{"formula": "Ga3Li3Ge2Si", "sg": "No. 115", "xc": "DFT-r2SCAN", "V/N [Å³ per atom]": 17}
{"formula": "Al3GaN4", "sg": "No. 6", "xc": "DFT-HSE06", "V/N [Å³ per atom]": 11}
{"formula": "Fe2Mo2GeSi", "sg": "No. 26", "xc": "DFT-r2SCAN", "V/N [Å³ per atom]": 14}
{"formula": "Nb3TiS6", "sg": "No. 182", "xc": "DFT-r2SCAN", "V/N [Å³ per atom]": 18}
{"formula": "MgTa2O6", "sg": "Pbcn", "xc": "r2SCAN+rVV10", "V/N [Å³ per atom]": 11, "experiment": "MgTa2O6 (P42/mnm): volume = 11.38 Å³/atom (diffraction)"}
{"formula": "skutterudite-type FeAs3", "xc": "DFT-r2SCAN", "V/N [Å³ per atom]": 18}
{"formula": "V2SiSe5", "sg": "No. 11", "xc": "DFT-r2SCAN", "V/N [Å³ per atom]": 22}
{"formula": "SnZr2O6", "sg": "No. 2", "xc": "r2SCAN+rVV10", "V/N [Å³ per atom]": 12}
{"formula": "CdCu3As4", "sg": "No. 121", "xc": "r2SCAN+rVV10", "V/N [Å³ per atom]": 17}
{"formula": "wolframite-type iron(II) tungstate", "xc": "r2SCAN+U", "V/N [Å³ per atom]": 11, "experiment": "volume = 11.31 Å³/atom (diffraction)"}
{"formula": "Sc3Co2Pd4Sn3", "sg": "I4/mmm", "xc": "DFT-r2SCAN", "V/N [Å³ per atom]": 17}
{"formula": "modified pyrochlore Fe2RbF6", "xc": "r2SCAN+U", "V/N [Å³ per atom]": 15, "experiment": "volume = 14.78 Å³/atom (296 K, diffraction)"}
{"formula": "AgGaSnO2", "sg": "P-1", "xc": "r2SCAN+rVV10", "V/N [Å³ per atom]": 15}
{"formula": "In2CuGe2N5", "sg": "No. 1", "xc": "DFT-r2SCAN", "V/N [Å³ per atom]": 13}
{"formula": "PtAg4Se3", "sg": "No. 14", "xc": "r2SCAN+rVV10", "V/N [Å³ per atom]": 20}
{"formula": "tantalum dinitride (TaN2)", "sg": "No. 12", "xc": "DFT-r2SCAN", "V/N [Å³ per atom]": 14}
{"formula": "AlFe5", "sg": "No. 65", "xc": "DFT-r2SCAN", "V/N [Å³ per atom]": 12}
{"formula": "Ga2MoSi", "sg": "No. 14", "xc": "DFT-r2SCAN", "V/N [Å³ per atom]": 18}
{"formula": "TiSc2O5", "sg": "No. 12", "xc": "DFT-r2SCAN", "V/N [Å³ per atom]": 12}
{"formula": "magnesium metagermanate (MgGeO3)", "sg": "No. 167", "xc": "DFT-r2SCAN", "V/N [Å³ per atom]": 11, "experiment": "MgGeO3 (C2/c): volume = 10.88 Å³/atom (293 K, diffraction)"}
{"formula": "RuBi2O6", "sg": "No. 15", "xc": "DFT-r2SCAN", "V/N [Å³ per atom]": 13}
{"formula": "VTi2Sc2NaN6", "sg": "No. 164", "xc": "DFT-PBEsol", "V/N [Å³ per atom]": 10}
{"formula": "GaCoGe2", "sg": "No. 13", "xc": "DFT-r2SCAN", "V/N [Å³ per atom]": 16}
{"formula": "Fe6MoTa2", "sg": "No. 141", "xc": "DFT-r2SCAN", "V/N [Å³ per atom]": 13}
{"formula": "VTiY2O6", "sg": "No. 14", "xc": "r2SCAN+U", "V/N [Å³ per atom]": 11}
{"formula": "ZrNb3Cr2Mn6", "sg": "Cm", "xc": "DFT-r2SCAN", "V/N [Å³ per atom]": 15}
{"formula": "Ti5Co2B12", "sg": "Immm", "xc": "DFT-r2SCAN", "V/N [Å³ per atom]": 8}
{"formula": "MgMo3Co4Ge4", "sg": "I-42m", "xc": "r2SCAN+rVV10", "V/N [Å³ per atom]": 15}
{"formula": "RuCo", "sg": "No. 51", "xc": "DFT-r2SCAN", "V/N [Å³ per atom]": 12}
{"formula": "TiGa2MgO6", "sg": "No. 33", "xc": "r2SCAN+rVV10", "V/N [Å³ per atom]": 10}
{"formula": "Ga5Ta4O8", "sg": "Cmcm", "case": "no spin", "xc": "DFT-r2SCAN", "V/N [Å³ per atom]": 15}
{"formula": "Mo13V6N20", "sg": "No. 162", "xc": "DFT-r2SCAN", "V/N [Å³ per atom]": 10}